DFT results

Formula & Symmetry & System & Method & Remark & Result & observed \\
\hline
Pd$_{2}$NiO$_{5}$ & P2$_{1}$/c & - & r2SCAN+U & - & theoretical direct band gap 0.34 eV & - \\
Ru$_{2}$Ca$_{7}$O$_{12}$ & R32 & - & HSE06 hybrid DFT & - & theoretical band gap 2.9 eV & - \\
Rh$_{4}$SbTe$_{3}$ & P6$_{3}$/mmc & - & r2SCAN, at 300 K with vibrations & - & mean atomic volume at T = 300 K (r²SCAN, lattice vibrations included) 20.00 Å³/atom & - \\
AlFe$_{3}$O$_{6}$ & Pna2$_{1}$ & - & r2SCAN+U & - & formation energy from the elements -2.1 eV/atom & - \\
TiHf$_{2}$N$_{4}$ & Pnma & - & r2SCAN meta-GGA & - & formation energy from the elements -1.8 eV/atom & - \\
YFePdAs2 & P3m1 & - & r2SCAN meta-GGA & - & B$_{0}$ 97 GPa & - \\
Ni$_{5}$Co & P$\bar{6}$2m & - & r2SCAN meta-GGA & - & calculated density 9.25 g/cc; E$_{compound}$ − E$_{competing}$ phases 35 meV atom⁻¹; atomisation energy per atom 4.64 eV/atom; D(E$_{F}$) 1.21 per eV per atom & - \\
Cu$_{2}$SrTe$_{2}$ & P$\bar{3}$m1 & - & r2SCAN+rVV10 & - & mean atomic volume 25 Å³/atom & - \\
WV$_{6}$Y & P4/nmm & - & r2SCAN meta-GGA & - & calculated density 7.36 g/cc; E$_{compound}$ − E$_{competing}$ phases 62 meV atom⁻¹; atomisation energy per atom 4.98 eV/atom; D(E$_{F}$) 1.34 per eV per atom & - \\
HfNi$_{2}$PbO$_{6}$ & R3 & - & r2SCAN+U & - & theoretical band gap 1.8 eV & - \\
CoBiYS$_{5}$ & Pmc2$_{1}$ & - & r2SCAN+rVV10 & - & magnetic moment 0.0 Bohr magnetons per atom & - \\
Tl2Sb2TeSeS2 & P-1 & (102)-oriented surface & r2SCAN+rVV10 & - & surface energy σ 0.3 J/m2 & - \\
Ag3VO4 & Pmn21 & - & r2SCAN meta-GGA & - & mean atomic volume 15 Å³/atom & Ag3VO4 (C2/c): volume 14.58 Å³/atom (100 K, diffraction) \\
InAlO3 & R3c & - & HSE06 hybrid DFT & - & modulus of elasticity (HSE06) 274 GPa; shear modulus (HSE06) 108 GPa; K 192 GPa & - \\
Ni$_{5}$TiGe & P$\bar{1}$ & - & r2SCAN meta-GGA & - & magnetic moment 0.0 Bohr magnetons per atom & - \\
AgBI$_{4}$ & P$\bar{4}$2c & - & HSE06 hybrid DFT & - & theoretical band gap 3.7 eV & - \\
SmCrO3 & Pnma & - & r2SCAN meta-GGA & - & calculated density 7.36 g/cc; E$_{compound}$ − E$_{competing}$ phases -98 meV atom⁻¹ & density 7.352 g/cm³ (perovskite, from unit-cell volume) \\
Be$_{6}$Cu$_{20}$Si & Fm$\bar{3}$m & - & r2SCAN meta-GGA & - & formation energy from the elements 0.0 eV/atom & - \\
Mg3GeO5 & P21/m & - & r2SCAN meta-GGA & - & theoretical band gap 4.3 eV & - \\
Cr$_{2}$MoK$_{3}$H$_{12}$ & C2/m & - & r2SCAN meta-GGA & - & calculated density 2.49 g/cc; E$_{compound}$ − E$_{competing}$ phases 101 meV atom⁻¹; atomisation energy per atom 2.49 eV/atom & - \\
Ni3Ti5Cl24 & P-31m & - & r2SCAN+U+rVV10 & - & calculated density 2.76 g/cc; E$_{compound}$ − E$_{competing}$ phases 49 meV atom⁻¹ & - \\
alpha-PbO2-type calcium chloride & - & - & the relaxation of a second structure type (r2SCAN) & - & theoretical E$_{g}$^KS(rutile phase) − E$_{g}$^KS(initial phase) -0.28 eV; volume change on transformation to the rutile structure 2.5 % & - \\
Rb8Sr6Lu6SnTe7O42 & R-3 & - & r2SCAN meta-GGA & - & formation energy from the elements -2.4 eV/atom & - \\
SnNi$_{4}$As$_{3}$ & Cmcm & - & r2SCAN meta-GGA & - & calculated density 8.13 g/cc; atomisation energy per atom 4.08 eV/atom; D(E$_{F}$) 0.447 per eV per atom & - \\
In & Cmce & - & r2SCAN meta-GGA & - & calculated density 6.60 g/cc; atomisation energy per atom 2.42 eV/atom; D(E$_{F}$) 0.219 per eV per atom & In (A6, I4/mmm): density 7.31 g/cm³ (298 K); In (I4/mmm): cohesive energy 2.52 eV per atom (0 K) \\
ZnHgBe4P4 & #115 & (103) face & r2SCAN meta-GGA & perhaps lowered by a distortion & surface energy σ 0.6 J/m2 & - \\
In$_{2}$ZnP$_{2}$Te & Imm2 & - & HSE06 hybrid DFT & - & theoretical direct band gap 1.55 eV & - \\
Sn$_{2}$GeO$_{4}$ & P$\bar{1}$ & - & r2SCAN+rVV10 & - & calculated density 5.55 g/cc; E$_{compound}$ − E$_{competing}$ phases 70 meV atom⁻¹; atomisation energy per atom 4.80 eV/atom & - \\
AlZn$_{3}$Sb$_{3}$ & P$\bar{6}$m2 & - & r2SCAN+rVV10 & - & magnetic moment 0.0 Bohr magnetons per atom & - \\
manganese(II) tetrafluoroborate & Pnma & - & r2SCAN+U & the magnetic order is undecided & magnetic moment 0.0 Bohr magnetons per atom & - \\
NiAl6 & I4/mmm & no spin & r2SCAN meta-GGA & - & calculated density 3.38 g/cc; atomisation energy per atom 3.94 eV/atom; D(E$_{F}$) 0.30 per eV per atom & - \\
Sc$_{2}$YGe & P2$_{1}$/m & - & r2SCAN meta-GGA & - & calculated density 4.28 g/cc; E$_{compound}$ − E$_{competing}$ phases 108 meV atom⁻¹; atomisation energy per atom 4.55 eV/atom; D(E$_{F}$) 0.57 per eV per atom & - \\